We ran PET-OMat-S (machine-learned potential) on BaCa2S3 (#71) (remark: without LO-TO splitting) and found that its highest optical phonon frequency at Γ is 245 cm-1.
When H2AlBr5 (#1) is calculated with PET-OMat-S+D3(BJ) (machine-learned potential), the average volume per atom is 27 Å3/atom.
When CuAgCdSiS2Te2 (C2) is calculated with PET-OMat-S (machine-learned potential), the E_form is -0.3 eV per atom.
When Ba2LaTaO6 (#148) is calculated with r²SCAN+rVV10, the average volume per atom is 16 Å3/atom.
When TiVW6 (#123) is calculated with LDA (VWN) (remark: doubtful: the average over energy may be far from the value at the Fermi level itself, and can even change the other way), the N(E) within ~0.2 eV of EF is 0.546 states/eV per atom.
When Sr2SnO4 (#11) (at the lattice parameters of Sr2GeO4) is calculated with HSE06 hybrid DFT, the theoretical bandgap is 4.4 eV. In experiments on unstrained Sr2SnO4 (Cmce), the optical gap is 4.6 eV (roughly, at an unstated temperature, by optical absorption).
When Lu2Si2O7 (C2/m) is calculated with N12 (remark: doubtful: it includes the strain energy of another functional's geometry), the E_form is -3.3 eV per atom.
When HgBi2 (#164) is calculated with r2SCAN meta-GGA, the N(E) within ~0.4 eV of EF is 0.264 states/eV per atom and the largest normal-mode wavenumber at the simulation cell's Brillouin-zone center is 110.1 cm-1.
When SnB2TiO6 (#148) is calculated with HLE17, the hole conductivity effective mass (directional harmonic mean) is 1.264 m_0.
When TiCoAl2 (#123) is calculated with HSEsol, the N(E) within ~0.2 eV of EF is 0.471 states/eV per atom and the mean Fermi velocity ⟨vF⟩ is 4.569 10⁵ m/s.
We ran evGW0@PBEsol on ZnIn2SiN4 (#121) and found that its theoretical lowest direct bandgap is 2.179 eV.
When Sc4In2AsTe (Cmmm) is calculated with HSE06 hybrid DFT (remark: without LO-TO splitting), the highest optical phonon frequency at Γ is 248 cm-1.
When Co2FePd5 (#139) is calculated with r2SCAN meta-GGA, the min. optical phonon freq. at Γ (imag. as negative) is 97.91 cm-1.
When VInBiF6 (P3) is calculated with N12-SX, the total magnetic moment per atom is 0.3 μ_B/atom.
When SrYNO (#123) is calculated with DFT-LDA (remark: doubtful), the effective mass of electrons is 0.20 m_0.
We ran PET-OMat-S (machine-learned potential) on SrAlSn (#187) (remark: without LO-TO splitting) and found that its highest optical phonon frequency at Γ is 323 cm-1.